{"compound": "TiVSi4 (titanium vanadium silicide)", "space_group": "Amm2", "method": "GGA-PBEsol", "atomic volume [Å3/atom]": 13.4}
{"compound": "ordered Mg0.2Zn0.8Te", "space_group": "R3m", "method": "GGA-PBEsol", "atomic volume [Å3/atom]": 28.9}
{"compound": "WO3", "space_group": "Pm-3m", "method": "DFT-LDA", "atomic volume [Å3/atom]": 13.5, "experiment": "WO3 (P21/c): volume = 13.22 Å³/atom (diffraction)"}
{"compound": "ordered LiSe0.75S0.25", "space_group": "P3m1", "method": "PET-OMat-S (machine-learned potential)", "atomic volume [Å3/atom]": 18.7}
{"compound": "ordered Mg0.5Zn0.5", "space_group": "Pmma", "method": "r²SCAN", "atomic volume [Å3/atom]": 17.3}
{"compound": "HfMoP2", "space_group": "Imm2", "method": "GGA-PBE", "atomic volume [Å3/atom]": 16.2}
{"compound": "La-Ag compound LaAg2", "space_group": "Imma", "method": "SevenNet-0 (machine-learned potential)", "atomic volume [Å3/atom]": 24.9}
{"compound": "ordered InAs0.25P0.75", "space_group": "Cm", "method": "GGA-PBE", "atomic volume [Å3/atom]": 27.0}
{"compound": "Ba2Ti2S5O", "space_group": "I4/mmm", "method": "BLYP", "atomic volume [Å3/atom]": 22.3}
{"compound": "VNbSe4", "space_group": "Cmmm", "method": "MACE-MPA-0 (machine-learned potential)", "atomic volume [Å3/atom]": 22.6}
{"compound": "ordered Mg0.5Zn0.5Si0.5Ge0.5O3", "space_group": "R3", "method": "MACE-MPA-0 (machine-learned potential)", "atomic volume [Å3/atom]": 9.7}
{"compound": "Y3AlO6", "space_group": "Cmc21", "method": "SevenNet-0 (machine-learned potential)", "atomic volume [Å3/atom]": 13.4}
{"compound": "Si2CGe", "space_group": "P6_3mc", "method": "PET-OMat-S (machine-learned potential)", "atomic volume [Å3/atom]": 15.3}
{"compound": "ordered Sn0.5Si0.5O2", "space_group": "P321", "method": "GGA-PBEsol", "atomic volume [Å3/atom]": 19.5}
{"compound": "Na4SnS4", "space_group": "P-421c", "method": "PET-OMat-S (machine-learned potential)", "atomic volume [Å3/atom]": 24.6}
{"compound": "Heusler MnCo2Si", "space_group": "Fm-3m", "method": "GGA-PBEsol", "atomic volume [Å3/atom]": 10.7, "experiment": "volume = 11.09 Å³/atom (diffraction)"}
{"compound": "ordered MgSi0.5Ge0.5N2", "space_group": "Pc", "method": "GGA-PBEsol", "atomic volume [Å3/atom]": 11.2}
{"compound": "alpha-quartz SiO2", "method": "rigid-ion Morse (force field)", "atomic volume [Å3/atom]": 12.7, "experiment": "volume = 12.55 Å³/atom (diffraction)"}
{"compound": "GeBi2SeTe3", "space_group": "R3m", "method": "rev-vdW-DF2", "atomic volume [Å3/atom]": 30.3}
{"compound": "ordered SrZr0.5Ti0.5O3", "space_group": "Fm-3m", "method": "GGA-PBE", "atomic volume [Å3/atom]": 13.3}
{"compound": "NiSnAs2 (nickel tin arsenide)", "space_group": "R3m", "method": "GGA-PBE", "atomic volume [Å3/atom]": 23.5}
{"compound": "Tl2O (thallium oxide)", "space_group": "R-3m", "method": "PBE+D3(BJ)", "atomic volume [Å3/atom]": 23.0, "experiment": "volume = 22.51 Å³/atom (diffraction)"}
{"compound": "Mg4Al3In", "space_group": "R-3m", "method": "PET-MAD-S 1.6 (machine-learned potential)", "atomic volume [Å3/atom]": 19.8}
{"compound": "LiInTe2 (lithium indium telluride)", "space_group": "P3m1", "method": "GGA-PBEsol", "atomic volume [Å3/atom]": 32.0}